Formula	Symmetry	System	Method	Remark	Atomic volume [Å^3/atom]	experiment
tantalum gallium silicide (Ta6GaSi)	Pm-3, #200	-	DFT-PBEsol	-	17	-
intermetallic FeRhNi4	Amm2, #38	-	DFT-HSE06	doubtful: the cell isn't fully relaxed	12	-
Fe2GaAl	I4/mmm	-	DFT-PBEsol	-	12	-
CdSiN2	I-42d, #122	P = 4 GPa	DFT-r2SCAN	-	12	-
Rb4HClBr2	P2/m, #10	-	SCAN+rVV10	-	36	-
intermetallic MnAu4	I4/m, #87	-	HISS	-	17	-
intermetallic ZrRh5	P2/m, #10	-	DFT-PBEsol	-	14	-
copper mercury tin sulfide (Cu2HgSnS4)	I-42m, #121	uniaxial [100] strain of -2.4%	DFT-HSE06	-	21	-
ZnS	P3m1	+2% biaxial strain in the (11-20) plane	Stillinger-Weber (force field)	-	20	unstrained ZnS (P63mc): volume = 19.81 Å³/atom (diffraction)
Sn2PtS4Se2	C2/m, #12	-	r2SCAN+D3(BJ)	-	23	-
intermetallic Ti3W5	C2, #5	-	DFT-PBEsol	-	16	-
niobium rhodium germanide (NbRhGe)	F-43m, #216	uniaxial [110] strain of +1%	MS0	-	17	-
FeCuN	P4/nmm	at 12 GPa	DFT-HSE06	-	10	-
sodium barium titanium oxide (NaBaTi2O6)	P4/mmm, #123	-	r2SCAN+SOC	-	12	-
Fr2NbSeBr5	I4mm, #107	-	DFT-PBEsol	-	35	-
In4GeS3	I4/mmm, #139	-	PET-OMat-S (machine-learned potential)	-	23	-
Ga2Al3As3Sb2	Imm2, #44	(001)-plane biaxial strain: +1.5%	DFT-PBEsol	-	26	-
intermetallic TaWPd2	P4mm, #99	-	PET-MAD-S 1.6 (machine-learned potential)	-	16	-
gallium tantalate	Pnc2, #30	-	DFT-HSE06	-	11	-
LaRh2AsP	I4mm, #107	-	rev-vdW-DF2	-	18	-
barium zinc germanide (Ba2ZnGe)	Fm-3m, #225	-	SevenNet-0 (machine-learned potential)	-	34	-
intermetallic ZrPtGa	P63/mmc, #194	-	DFT-HSE06	-	17	-
rock-salt gallium nitride	Fm-3m, #225	-	PET-MAD-S 1.6 (machine-learned potential)	-	9	GaN (P63mc): volume = 11.52 Å³/atom (diffraction)
potassium silver gold chloride (K3Ag2AuCl6)	C2/m, #12	-	DFT-r2SCAN	-	37	-
MgZn5TeSSe4	Cm, #8	-	DFT-PBEsol	-	23	-
intermetallic Hf4ZnCu	P4/mmm, #123	-	TM	-	19	-
InPS4	I-4, #82	uniaxial [001] strain of +1%	DFT (LDA)	-	22	unstrained InPS4 (I-4): volume = 23.87 Å³/atom (diffraction)
cubic BaNbO3	-	P = 15 GPa	DFT-r2SCAN	-	13	BaNbO3 (Pm-3m) at ambient pressure: volume = 13.18 Å³/atom (diffraction)
magnesium tin sulfide (Mg4SnS5)	Immm, #71	-	DFT-HSE06	-	19	-
Ca3Al2As4	C2/c	+1.2% biaxial strain in the (010) plane	PET-MAD-S 1.6 (machine-learned potential)	-	25	-
chalcopyrite copper indium diselenide	I-42d, #122	-	DFT-PBEsol	-	24	volume = 24.26 Å³/atom (diffraction)
Cd5SSe4	R3m	-	HISS	-	28	-